Simulation summary

With r2SCAN, we obtain for Ir13Fe3 [Amm2] an a-axis length of 7.624 angstrom, a cell parameter along the b axis of 7.597 angstrom, a lattice constant c of 7.696 angstrom, a crystallographic density D_x of 19.87 g/cm³ and a mean nearest-neighbour distance of 2.677 angstrom.
Calculations on Pt3WTi2 [P3m1] (at 9 GPa) with PBEsol yield an a-axis length of 2.760 angstrom, a lattice constant c of 13.39 angstrom, a crystallographic density D_x of 16.26 g/cm³, a mean nearest-neighbour distance of 2.676 angstrom, a minimum first-shell distance around Ti of 2.641 angstrom and a largest Ti–ligand distance in the first coordination shell of 2.832 angstrom.
Calculations on AlFe2Mn [F-43m] with r2SCAN (remark: not the ground state) yield an a-axis length of 5.857 angstrom, a crystallographic density D_x of 6.400 g/cm³ and a mean nearest-neighbour distance of 2.536 angstrom.
With r2SCAN, we obtain for Co4SiGe [Pmn21] an a-axis length of 3.754 angstrom, a cell parameter along the b axis of 4.935 angstrom, a lattice constant c of 7.059 angstrom, a crystallographic density D_x of 8.545 g/cm³ and a mean nearest-neighbour distance of 2.322 angstrom.
With r2SCAN, we obtain for Pt3Nb [Pmmn] (-1% biaxial strain in the (100) plane) an a-axis length of 4.631 angstrom, a cell parameter along the b axis of 5.516 angstrom, a lattice constant c of 4.850 angstrom, a crystallographic density D_x of 18.18 g/cm³, a mean nearest-neighbour distance of 2.757 angstrom and a minimum first-shell distance around Pt of 2.756 angstrom. In experiments on Pt3Nb (Pmmn), a = 4.564, b = 5.534 Å (cell quoted from ICSD 645212, on the paper's own axes).
Calculations on ordered Cd0.6Hg0.4Se [R3m] with r2SCAN yield an a-axis length of 4.358 angstrom, a lattice constant c of 53.29 angstrom, a crystallographic density D_x of 6.441 g/cm³ and a mean nearest-neighbour distance of 2.665 angstrom.
Calculations on SbAs3Te6 [P21/m] with r2SCAN yield an a-axis length of 12.14 angstrom, a cell parameter along the b axis of 4.104 angstrom, a lattice constant c of 13.65 angstrom, a crystallographic density D_x of 5.646 g/cm³, a mean nearest-neighbour distance of 2.735 angstrom and a conventional-cell β of 105.9 deg.
Calculations on Ni6Pd2CoFe3 [P4mm] (+1.5% biaxial strain in the (110) plane) with r2SCAN yield an a-axis length of 3.639 angstrom, a lattice constant c of 10.83 angstrom, a crystallographic density D_x of 9.170 g/cm³, a mean nearest-neighbour distance of 2.507 angstrom, a minimum first-shell distance around Pd of 2.542 angstrom and a largest Pd–ligand distance in the first coordination shell of 2.699 angstrom.
Calculations on Al3PtY4 [Pmm2] (-1.5% biaxial strain in the (010) plane) with r2SCAN yield an a-axis length of 3.831 angstrom, a cell parameter along the b axis of 4.459 angstrom, a lattice constant c of 11.12 angstrom, a crystallographic density D_x of 5.520 g/cm³, a mean nearest-neighbour distance of 2.863 angstrom and a minimum first-shell distance around Al of 2.707 angstrom.
Calculations on CoTa2 [I4/mcm] (+3% uniaxial strain along [110]) with r2SCAN yield an a-axis length of 6.121 angstrom, a lattice constant c of 4.952 angstrom, a crystallographic density D_x of 15.08 g/cm³, a mean nearest-neighbour distance of 2.564 angstrom, a minimum first-shell distance around Co of 2.476 angstrom and a largest Co–ligand distance in the first coordination shell of 2.643 angstrom. Measurements on unstrained CoTa2 (I4/mcm) find a = 6.116, c = 4.969 Å (diffraction).
Calculations on RuO4 [C2/c] with r2SCAN+D3(BJ) yield an a-axis length of 9.143 angstrom, a cell parameter along the b axis of 4.307 angstrom, a lattice constant c of 8.270 angstrom, a crystallographic density D_x of 3.767 g/cm³, a mean nearest-neighbour distance of 1.688 angstrom and a conventional-cell β of 116.7 deg. Experimentally, RuO4 (C2/c) has a density of 3.29 g/cm³ (monoclinic, relative density).
Calculations on BiFeO3 [R3c] with PBEsol (remark: not the ground state) yield an a-axis length of 5.460 angstrom, a lattice constant c of 13.38 angstrom, a crystallographic density D_x of 9.021 g/cm³ and a mean nearest-neighbour distance of 2.030 angstrom. In experiments on it, a = 5.58, c = 13.874 Å (rhombohedral R3c, powder, XRD Rietveld) and the density is 8.4 g/cm³.